Simulation summary

Crystal	Symmetry	Case	Theory	Volume [Å³ per atom]	experiment
V$_3$Si$_{0.25}$Ga$_{0.75}$	Pm$\bar{3}$n	statistically disordered mixed crystal	r²SCAN	13.5	-
AgFe2Mo3O12	P-1	-	r²SCAN+U	14.3	-
Hf$_6$C$_5$O	C2/m	-	r²SCAN	12.4	-
Nb$_{2.25}$Ti$_{0.75}$Se$_4$	P6$_3$/m	statistically disordered mixed crystal	r²SCAN	22.0	-
Gd0.5Y0.5VO3	Pnma	random alloy	r²SCAN+U	11.4	-
Ir$_x$Pt$_{1-x}$Ge (x = 0.75)	Pnma	statistically disordered mixed crystal	r²SCAN	15.8	-
Pa(PO$_4$)F$_2$	Pmmn	-	r²SCAN+rVV10	17.3	-
BP$_{1-x}$As$_x$ (x = 0.508)	F$\bar{4}$3m	statistically disordered mixed crystal	r²SCAN	12.7	-
Bi1.25Ru0.75Te3	R-3m	random alloy	r²SCAN+rVV10	29.9	-
ScHfCoIr	F$\bar{4}$3m	-	r²SCAN	16.5	-
spinel cobalt chromite	-	-	r²SCAN+U	10.4	volume 10.34 Å³/atom (diffraction)
Mo$_x$Sn$_{1-x}$S$_2$ (x = 0.641)	R3m	statistically disordered mixed crystal	r²SCAN+rVV10	19.9	-
InGaO$_3$	R$\bar{3}$c	statistically disordered mixed crystal	r²SCAN	11.2	-
delafossite silver indium oxide	R$\bar{3}$m	-	r²SCAN	14.8	volume 14.63 Å³/atom (diffraction)
BaMo$_2$(PO$_4$)$_3$	R$\bar{3}$c	-	r²SCAN	14.2	volume 13.52 Å³/atom (diffraction)
Hf$_2$ZrN$_2$	R$\bar{3}$m	-	r²SCAN	14.1	-
Mg$_x$Zn$_{1-x}$WO$_4$ (x = 0.9)	P2/c	statistically disordered mixed crystal	r²SCAN	10.9	-
(Mo$_x$Nb$_{1-x}$)$_2$C (x = 0.738)	P$\bar{3}$1m	statistically disordered mixed crystal	r²SCAN	12.8	-
MgSeO$_3$·2H$_2$O	P2$_1$/c	-	r²SCAN	9.7	-
NiMn$_x$Rh$_{1-x}$F$_6$ (x = 0.75)	R$\bar{3}$	statistically disordered mixed crystal	r²SCAN+U	11.6	-
Cu$_3$Nb$_2$O$_8$	P$\bar{1}$	-	r²SCAN	11.5	-
Rh2PrP2	P4/nmm	-	r²SCAN	16.7	-
Cr0.75Fe0.25B4	Pnnm	random alloy	r²SCAN	7.3	-
Nb$_x$Y$_{1-x}$B$_2$ (x = 0.25)	P6/mmm	statistically disordered mixed crystal	r²SCAN	11.2	-
ZnSnP$_{14}$	Pnma	-	r²SCAN	21.2	-
Ag2SnTe3	Imm2	-	r²SCAN+rVV10	32.9	-
RhHfTe$_4$	P2/m	-	r²SCAN+rVV10	28.1	-
Cr$_3$SeBr$_7$	P3m1	-	r²SCAN+U+rVV10	25.4	-
ZrNb$_2$C$_3$	Immm	-	r²SCAN	11.8	-
CdZn$_3$Te$_4$	P$\bar{4}$3m	-	r²SCAN+rVV10	29.7	-
(Bi$_x$As$_{1-x}$)$_2$S$_3$ (x = 0.75)	Pnma	statistically disordered mixed crystal	r²SCAN+rVV10	24.7	-
Sr2Ti3O8	C2/m	-	r²SCAN	13.3	-